hexagonal CdH2O2, free-standing 2D crystal, 2 layers | HSE06@PBE | computed smallest direct gap: 3.661 eV
BiS2 [C2/m], (001) surface, 13.2 Å film | TPSS | computed smallest direct gap: 1.502 eV
(110)-oriented rock-salt PbS surface, 10.6 Å film | HSE06 | computed smallest direct gap: 0.512 eV [experiment: bulk PbS (rocksalt, Fm-3m): smallest direct gap 0.41 eV (300 K)]
3R-MoS2 [R3m], sheet, 1 layer | rev-vdW-DF2 | computed smallest direct gap: 1.750 eV
(100)-oriented Ga2AlP2As surface [I-4m2], 3.9 Å film | HSE06@PBE | computed smallest direct gap: 2.584 eV
SnSi2Ge3 [Cm], (010) surface, 4.0 Å film, hydrogen-capped | HSE06 | computed smallest direct gap: 2.758 eV
(100)-oriented Mg3Zn2HgO6 surface [C2], 9.8 Å film | PBE0+D4 | computed smallest direct gap: 3.594 eV
α-SnSe, free-standing 2D crystal, 1 layer | LDA | computed smallest direct gap: 0.638 eV [experiment: bulk SnSe (orthorhombic, Pnma): smallest direct gap 1.2 eV (300 K)]
ordered InTe0.5Se0.5 [R3m] | r2SCAN+D3(BJ) | computed smallest direct gap: 0.386 eV
4H-SnS2 [P63mc], sheet, 3 layers | LDA | computed smallest direct gap: 1.470 eV [experiment: bulk SnS2 (CdI2 type, P-3m1): smallest direct gap 2.88 eV (single crystal, forbidden direct transitions, optical absorption)]
ordered Ge0.5Si0.5P [Cm], free-standing 2D crystal, 2 layers | PBE0@PBE | computed smallest direct gap: 2.252 eV
(11-20)-oriented 2H-CuGaO2 surface, 6.0 Å film | PBE | computed smallest direct gap: 0.723 eV [experiment: bulk CuGaO2 (Pna21): band gap 1.47 eV (powder, diffuse reflectance absorption edge)]
α-cristobalite GeO2 | HSE06@PBE | computed smallest direct gap: 5.071 eV [experiment: GeO2 (rutile, P42/mnm): band gap 4.68 eV (10 K, optical absorption)]
(11-20)-oriented ordered In0.5Al0.5P surface [R3m], 6.0 Å film | HSE06 | computed smallest direct gap: 1.369 eV [experiment: In0.5Al0.5P (alloy, F-43m): smallest direct gap 2.69 eV (film, 5 K)]
(11-20)-oriented WZ AlAs surface, 8.0 Å film | HSE06@PBE | computed smallest direct gap: 2.349 eV [experiment: bulk AlAs (cubic, F-43m): smallest direct gap 2.95 eV]
MgSiN2 [R3m] | HSE06@PBE | computed smallest direct gap: 2.847 eV [experiment: MgSiN2 (Pna21): smallest direct gap 6.35 eV (film, optical transmittance)]
diamond cubic Si [Fd-3m] | rev-vdW-DF2 | computed smallest direct gap: 2.596 eV [experiment: smallest direct gap 3.37 eV (0 K, at Gamma point)]
Na3As-type Na3P | PBE | computed smallest direct gap: 0.421 eV
(11-20)-oriented InGaNSb surface [P3m1], 7.7 Å film | PBEsol | computed smallest direct gap: 0.335 eV
(110)-oriented anatase-type ZrO2 surface [I41/amd], 7.1 Å film | HSE06 | computed smallest direct gap: 4.789 eV [experiment: bulk ZrO2 (monoclinic, P21/c): smallest direct gap 5.3 eV (electron energy loss spectroscopy)]
LiSi2N3 [Cmc21], (110) surface, 4.6 Å film | HSE06@PBE | computed smallest direct gap: 4.765 eV
InP, thin (110)-oriented layer, about 12 Å thick, with As for the outermost P | HSE06@PBE | computed smallest direct gap: 1.677 eV
(110)-oriented ordered Ge0.5Si0.5O2 surface [C2221], 5.0 Å film | PBE0@PBE | computed smallest direct gap: 7.121 eV
Li3PS2Se2 [P-421m], (100) surface, 15.4 Å film | HSE06@PBE | computed smallest direct gap: 2.887 eV
(100)-oriented ordered AlP0.6As0.4 surface [Imm2], 7.9 Å film | PBE | computed smallest direct gap: 1.378 eV
(010)-oriented Sc2TiSiO7 surface [Cm], 4.3 Å film | HSE06 | computed smallest direct gap: 5.044 eV
Bi2Te3 [R-3m] | HSE06 | computed smallest direct gap: 0.547 eV [experiment: smallest direct gap 0.18 eV]
Na2Bi2S3Te [Cm] | PBE0@PBE | computed smallest direct gap: 2.552 eV
(10-11)-oriented BaCd2Sb2 surface [P-3m1], 11.0 Å film | PBEsol | computed smallest direct gap: 0.725 eV
Mg3HgSTe3 [P3m1] | PW91 | computed smallest direct gap: 0.879 eV
ordered HfS0.5Se1.5 [Pm], free-standing 2D crystal, 2 layers | PBE0@PBE | computed smallest direct gap: 2.158 eV [experiment: bulk HfS0.5Se1.5 (alloy, P-3m1): band gap 1.35 eV (300 K, optical absorption edge)]
(110)-oriented rock-salt SrTe surface [Fm-3m], 7.0 Å film | HSE06@PBE | computed smallest direct gap: 1.732 eV [experiment: bulk SrTe (Fm-3m): smallest direct gap 3.6 eV (optical spectroscopy)]